Computed values

HSE06 predicts that ordered Si0.625Ge0.375 in P-43m has a calculated Eg (direct) of 1.062 eV.
PBE0@PBE gives ordered Ga0.2In0.8P in Imm2 (external pressure of 0.5 GPa) a calculated Eg (direct) of 2.172 eV. Experiment gives Ga0.2In0.8P (alloy, F-43m) at ambient pressure a band gap of 1.54 eV (single crystal, 300 K, direct, absorption).
PBE+D3(BJ) predicts that hexagonal ZnTe in P63mc has a calculated Eg (direct) of 1.083 eV. When ZnTe (P63mc) is measured, the band gap is 2.3 eV (nanostructure, micro-photoluminescence of single nanowires at room temperature).
WC gives Cd1 Pb1 S1 Se1 in P63mc (-2.25% strain along [0001], no Poisson relaxation) a calculated Eg (direct) of 1.093 eV.
PBEsol predicts that La1 O3 Sc1 in R-3c (external pressure of 4 GPa) has a calculated Eg (direct) of 4.002 eV. Experiment gives La1 O3 Sc1 (Pnma) at ambient pressure a band gap of 6.0 eV (onset of optical conductivity).
HSE06@PBE predicts that Ag1 H4 O4 Y1 in P2/m has a calculated Eg (direct) of 3.446 eV.
PBEsol predicts that TiSiC2 in P63mc has a calculated Eg (direct) of 1.004 eV.
SCAN gives SrBi2O6 in P-31m (-1.5% uniaxial strain along [0001]) a calculated Eg (direct) of 1.917 eV.
HSE06 predicts that O4 Pa1 Y1 in I41/amd has a calculated Eg (direct) of 4.703 eV.
HSE06 gives TiSi2O6 in C222 (+1.5% biaxial strain in the (001) plane) a calculated Eg (direct) of 5.984 eV.
HSE06@PBE gives Ag1 Cl6 Cs2 Y1 in Fm-3m ((001) plane strained biaxially by -2%) a calculated Eg (direct) of 5.698 eV.
PBEsol gives ferroelectric orthorhombic HfO2 ((010) plane strained biaxially by +1.6%) a calculated Eg (direct) of 4.450 eV. In the lab, unstrained HfO2 (monoclinic, P21/c) shows a smallest direct gap of 5.61 eV (powder, 300 K, diffuse reflectance).
HSE06@PBE gives ordered ZnS0.5Se0.5 in P-4m2 a calculated Eg (direct) of 2.503 eV.
r2SCAN gives Ba2 O6 Sr1 W1 in R-3 a calculated Eg (direct) of 3.368 eV.
PBEsol predicts that ordered Sn0.2Si0.8C in R3m (uniaxial strain ε = +3% along [11-20]) has a calculated Eg (direct) of 2.650 eV.
HSE06 gives ordered Si0.25Ge0.75O2 in C2 (uniaxial strain ε = -2% along [010]) a calculated Eg (direct) of 5.803 eV.
PBEsol gives high cristobalite (SiO2) a calculated Eg (direct) of 5.439 eV. Experimentally, SiO2 (P42/mnm) has an optical gap of 8.75 eV (single crystal, 290 K, optical absorption threshold).
HSE06@PBE gives Al3PAs2 in P3m1 (+1.5% biaxial strain in the (0001) plane, other dimensions held) a calculated Eg (direct) of 2.749 eV.
PBE+D4 predicts that CuAu-ordered In0.5Ga0.5P in P-4m2 has a calculated Eg (direct) of 0.897 eV. As measured, In0.5Ga0.5P (alloy, F-43m) has a band gap of 1.9 eV (295 K).
RPBE predicts that YAl3N4 in Cmmm has a calculated Eg (direct) of 1.812 eV.
r2SCAN+rVV10 gives Cd3 Ga2 O8 Sn1 in Cm ((001) plane strained biaxially by +2.4%) a calculated Eg (direct) of 0.979 eV.
HSE06@PBE predicts that Na2 O5 Si2 in Ccc2 ((001) plane strained biaxially by +1%) has a calculated Eg (direct) of 6.328 eV.
HSEsol predicts that Ca1 Cd1 Cl4 in C2/m has a calculated Eg (direct) of 5.095 eV.
LDA predicts that S1 Se1 Sn1 in P3m1 has a calculated Eg (direct) of 0.665 eV.
HSE06@PBE gives F4 Na1 P1 in Cmcm a calculated Eg (direct) of 5.221 eV.
PBE+D3(BJ) predicts that WMoTe4 in P-6m2 has a calculated Eg (direct) of 0.980 eV.
HSE06@PBE gives Mg1 O3 Zn2 in Cmc21 (uniaxial strain ε = -1.6% along [010]) a calculated Eg (direct) of 3.113 eV. Experiment gives Mg1 O3 Zn2 (alloy, P63mc) a band gap of 3.99 eV (film, optical transmission).
WC predicts that Ga2 O3 in R3m (using the Al2O3 cell parameters) has a calculated Eg (direct) of 3.052 eV. Experiment gives unstrained Ga2 O3 (β, C2/m) a smallest direct gap of 4.9 eV (ARPES).
AM05 predicts that Al1 In1 P1 Sb1 in Pmm2 (remark: doubtful: the gap is so narrow that the bands may be crossed or inverted) has a calculated Eg (direct) of 0.136 eV.
PBEsol gives a 2D sheet of Se1 Sn1 (remark: doubtful) a calculated Eg (direct) of 0.621 eV.
PBEsol predicts that ordered W0.5Mo0.5O3 in I4/mmm (external pressure of 7.5 GPa) has a calculated Eg (direct) of 0.232 eV.
HSE06@PBE gives orthorhombic KNbO3 a calculated Eg (direct) of 4.915 eV.